InGa₅P₄As₂ (space group Cm), Zn atom occupying a Ga lattice site (site 4 of 5), sublattice concentration 1/15 | DFT-r2SCAN | lattice constant a: 14.76 Å | lattice constant b: 3.918 Å | lattice constant c: 9.438 Å | mean distance from the doped site to its 4 nearest neighbours: 2.420 Å | change in volume per atom: -0.271 %
Pu₂RuOsB₈ (space group Amm2) | DFT-r2SCAN (remark: not the ground state) | density of states within about 0.4 eV of the Fermi level: 0.401 states/eV per atom | spin polarisation near the Fermi level: 49.78 % | largest spin moment on one atom: 4.679 μB | energy of mixing from PuOsB4 and PuRuB4 in the Cmmm structure: -1.194 meV/atom
MgY₃O (space group R-3m), Ca atom occupying a Mg lattice site, sublattice concentration 1/7 | DFT-r2SCAN | lattice constant a: 6.878 Å | lattice constant c: 8.418 Å | mean distance from the doped site to its 12 nearest neighbours: 3.490 Å | change in volume per atom: 1.712 %
Ba₂BiI (space group R-3m) | HISS | calculated smallest direct gap: 1.670 eV | hole mass (harmonic mean over directions): 0.584 m_e
Ca₂Pt₄AgGa₃ (space group P-4m2) | DFT (LDA) | density of states within about 0.4 eV of the Fermi level: 0.367 states/eV per atom
In₂Al₃GaAs₄Sb₂ (space group P1) | DFT-r2SCAN | bulk modulus: 62 GPa
trirutile NiTa₂O₆ | DSH | calculated widest gap near the Fermi level: 5.003 eV | calculated gap between filled and empty levels: 5.003 eV | largest spin moment on one atom: 1.847 μB [expt.: ordered moment = 1.93 μB (for Ni, at 2 K, by neutron diffraction, on a powder)]
Rb₂NaRhF₆(110) slab (space group Fm-3m), film 12.0 angstroms in thickness | DFT-PBEsol | ionization potential: 4.89 eV
WCo₄Al (space group P-3m1) | MACE-MPA-0 (machine-learned potential) | lowest optical phonon at the zone centre (negative if imaginary): 62.94 cm⁻¹
Al₅AsSb₄ (space group I-4), neutral antisite Al on the Sb sublattice, 40-site supercell | DFT-HSE06 | calculated widest gap near the Fermi level: 1.191 eV
tetragonal double perovskite Ba₂HoTaO₆ | DFT-HSE06 (remark: doubtful) | calculated widest gap near the Fermi level: 5.142 eV
Ba₂PbF₆(001) slab (space group Immm), film 6.4 angstroms in thickness | HISS | calculated band gap: 6.24 eV
Ta3NbSe8 (space group P-3m1) | BEEF-vdW | density of states within about 0.4 eV of the Fermi level: 0.530 states/eV per atom | energy of mixing from TaSe2 and NbSe2 in the P-3m1 structure: -1.628 meV/atom
SnGe₁₄Si (space group R3m), neutral Cu interstitial, 48-atom supercell, referenced to the pure elements | DFT-HSE06 | formation energy: 1.77 eV
Sr₃Pd (space group Cmcm), Ba atom occupying a Sr lattice site (14-fold site), sublattice concentration 1/18 | optB88-vdW (remark: doubtful: it includes the strain energy of another functional's geometry) | substitution energy: 0.05 eV
Na₃LaCl₆(11-20) slab (space group R-3), film 3.5 angstroms in thickness | DFT-HSE06 | electron affinity: 2.38 eV
Ca₂Pd₃Sb₂ (space group C2/m) | DFT-r2SCAN | lattice constant a: 10.90 Å | lattice constant b: 4.346 Å | lattice constant c: 6.980 Å | density: 7.012 g/cm³ | mean distance to the nearest neighbour: 2.820 Å | β of the conventional cell: 112.9 °
HfMn₄P₂ (space group P4₂/mnm) | PBEsol+DMFT | largest lasting moment of a d shell in the paramagnet: 0.459 μB | largest instantaneous moment of a d shell: 1.997 μB | mass enhancement of the quasiparticles: 1.552
Nb₂VWC₃ (space group R3m), neutral antisite W on the vanadium sublattice, 28-site supercell | DFT-r2SCAN | density of states within about 0.4 eV of the Fermi level: 0.373 states/eV per atom
CsGeO₆I (space group P312), neutral O-site vacancy, 27-site supercell | DFT-HSE06 | calculated widest gap near the Fermi level: 3.751 eV | calculated gap between filled and empty levels: 3.751 eV
NbMo3Se6Te2 (space group P3m1), neutral Se vacancy (site 3 of 6), 36-atom cell, from the pure elements | r2SCAN+rVV10 | formation energy: 3.28 eV
Sr₈Pd₅Au (space group I-4) | DFT-PBEsol | density of states within about 0.4 eV of the Fermi level: 0.432 states/eV per atom | shear modulus (Hill average): 14.79 GPa | Young's modulus (Hill average): 39.06 GPa | elastic constant C11: 70.91 GPa | elastic constant C12: 18.70 GPa | elastic constant C13: 18.95 GPa
HfPd₂Sn, film with its surfaces parallel to the (110) planes, ≈9 Å thick, Hf → Ti substitution at the outermost Hf sites | HSEsol | work function: 4.41 eV
ZnCd5O6 (space group P31m) | DFT-r2SCAN | elastic Debye temperature: 233.0 K
MgHg₂Te₃ (space group P3m1), Bi atom occupying a Te lattice site (site 3 of 6), sublattice concentration 1/18 | r2SCAN+D3(BJ) | substitution energy: 1.62 eV
TaNbS₄ (space group Pm) | rev-vdW-DF2 | volume: 19.4 Å³ per atom
TaH₂ (space group Fm-3m) | DFT-r2SCAN | density of states within about 0.2 eV of the Fermi level: 0.348 states/eV per atom | mean Fermi velocity: 5.621 10⁵ m/s
Na₂PdSe₂(100) slab (space group Cmc2₁), film 3.7 angstroms in thickness | DFT (LDA) | electron affinity: 3.14 eV
La₂RuN₃ (space group Immm), neutral N-site vacancy (next to 2 Ru), 30-site supercell | DFT-r2SCAN | mean outward shift of the defect site's first shell of neighbours: 0.148 Å | largest shift of a host atom: 0.260 Å
TiTa₂Si₂Ge₄ (space group C2) | PET-MAD-S 1.6 (machine-learned potential) | transverse speed of sound in a polycrystal: 3.511 km/s | elastic Debye temperature: 464.5 K
La₂Pd₆B(0001) slab (space group P-3m1), film 21.2 angstroms in thickness | DFT-r2SCAN | work function: 3.82 eV
Pt₂Cu(10-11) slab (space group R-3m), film 11.6 angstroms in thickness | DFT-r2SCAN | density of states within about 0.2 eV of the Fermi level: 1.021 states/eV per atom